Calculations on the (010) surface of Ca3IrSi3 (Cmcm) with r2SCAN yield a work function Φ of 2.10 eV. With Boltzmann equation in r2SCAN, we obtain for ZnPtF6 (R-3) (temperature: 300) a κl,avg at T = 300 K (r²SCAN) of 6.87 W/mK, a lowest directional κL at 300 K (r2SCAN, phonon BTE) of 6.01 W/mK, a κL anisotropy (max/min) at 300 K from the r²SCAN phonon BTE of 1.43, a mean relative phonon linewidth at 300 K (BTE, r2SCAN) of 2.70 % and an off-diagonal fraction κOD/κL at 300 K (BTE, r2SCAN) of 4.00 %. With r2SCANh, of the electrons alone, at long wavelengths, we obtain for InAl2P3 (Cc) a refractive index anisotropy (Δn) of 0.020 and an optical refractive index of 2.774. With r2SCAN, we obtain for Sm2Fe4Co13 (R3m) a shear modulus of 55 GPa and a Young's modulus of 147 GPa. Calculations on Mn3FeGe2 (Amm2) (gap: HSE06, wavelength: 365, period: 100, width: 30, height: 150) with r2SCAN, with independent particles yield a film n at 365 nm of 2.61 and a film k at 365 nm of 2.46. Calculations on Ba2LuBiO6 (R-3) with r2SCAN, of the electrons alone, at long wavelengths yield a refractive index anisotropy (Δn) of 0.012 and an optical refractive index of 2.145. With a photodiode's simulation (drift-diffusion, with HSE06's gap and AMSET on r2SCAN's bands), we obtain for orthorhombic ZnSiN2 (Pna21) (remark: for evenly absorbed light, since the calculation absorbs none) a photodiode cut-off frequency of 4.73 GHz and a saturation photocurrent per unit area of 740.1 A/cm². Experiment gives Hf3N4 (I-43d) a volume of 10.75 Å³/atom (diffraction). Calculations on Hf3N4 (Pnma) with r2SCAN+rVV10 yield a V/N of 12.0 Å³ per atom. In the lab, Ta2N (phase not stated) shows a linear thermal expansion coefficient of 5.2 10⁻⁶/K (293 to 1273 K, porosity 5.4%). With r2SCAN, quasi-harmonic to first order, we obtain for beta-Ta2N a direction-averaged linear expansion coefficient αL(300 K) computed with the r2SCAN functional of 5.0 ×10⁻⁶ K⁻¹, an average linear thermal expansion coefficient from 300 to 1000 K calculated with r2SCAN of 5.83 ×10⁻⁶ K⁻¹, an average Grüneisen parameter at 300 K (r2SCAN) of 1.74 and a constant-volume thermal pressure coefficient at 300 K from the r2SCAN functional of 4.47 MPa/K. With r2SCAN, we obtain for FeSn2 (I4/mcm) an enthalpy of formation of 0.13 eV/atom. Calculations on CdAlSbTe (R3m) with HSE06 yield a calculated Eg (direct) of 1.70 eV, a mass density of 5.05 g cm⁻³ and an E_hull (compound itself excluded from the hull) of 21 meV per atom. With Boltzmann equation in r2SCAN+rVV10, with Zn's mass set to 24.3, we obtain for ordered Mg0.8Zn0.2S (R3m) (temperature: 300, grain: 20, mass of: Zn, mass: 24.3) a κl,avg (T = 300 K, grain size 20 nm, BTE/r2SCAN, mass of one species altered) of 7.79 W/mK. When GaP (F-43m) is measured, the density is 4.14 g/cm³ and the cohesive energy is 3.61 eV per atom (with the zero-point energy taken out). Calculations on hexagonal GaP with r2SCAN yield a mass density of 4.13 g cm⁻³, an E_hull (compound itself excluded from the hull) of 10 meV per atom and a cohesive energy per atom of 3.63 eV/atom. With r2SCAN, we obtain for TiSi2O6 (C2) (temperature: 300) a phonon thermal conductivity along the c axis at 300 K from r2SCAN Boltzmann transport calculations of 3.49 W/mK. With r2SCAN+rVV10, we obtain for half-Heusler HfPtSn an enthalpy of formation of -1.09 eV/atom. With Boltzmann equation in r2SCAN, we obtain for Cu2Al2TeS3 (C2) an off-diagonal fraction κOD/κL at 300 K (BTE, r2SCAN) of 2.06 %, a κL anisotropy (max/min) at 300 K from the r²SCAN phonon BTE of 1.26, a lowest directional κL at 300 K (r2SCAN, phonon BTE) of 5.00 W/mK, a mean relative phonon linewidth at 300 K (BTE, r2SCAN) of 3.20 % and an average κL at 300 K (BTE, r2SCAN) of 5.73 W/mK. With r2SCAN, we obtain for delafossite AgScO2 a mass density of 5.57 g cm⁻³, an E_hull (compound itself excluded from the hull) of -32 meV per atom and a cohesive energy per atom of 5.64 eV/atom. Calculations on chalcopyrite CuBS2 with r2SCAN+rVV10 yield a net spin moment of 0.00 Bohr magnetons per atom. With r2SCAN, we obtain for CaFeTeO6 (P312) a net spin moment of 0.22 Bohr magnetons per atom. Calculations on LiCo6Ge6 (P6/mmm) with r2SCAN yield a K0 of 151 GPa. Calculations on Ag2SnTe2S (Cmc21) with r2SCAN+rVV10 yield an energy separation to the next conduction band at the CBM of 0.87 eV, a smallest energy separation to the next band among states near the valence band maximum of 0.10 eV, a hole effective mass in the lightest direction of 0.88 m0, a mh* along the heaviest direction of 1.50 m0, an abs(Ev↑ − Ev↓) of 0.00 eV and a vertical energy spacing from the valence band edge to the next band below of 0.29 eV. Calculations on RhPd2Be3 (P-3m1) with r2SCAN yield a K0 of 202 GPa. Calculations on InGaSe3 (P61) with HSE06 yield a calculated band gap Eg of 2.30 eV. Calculations on YSb3Te6 (P21/m) with r2SCAN+D4 yield a V/N of 33.6 Å³ per atom.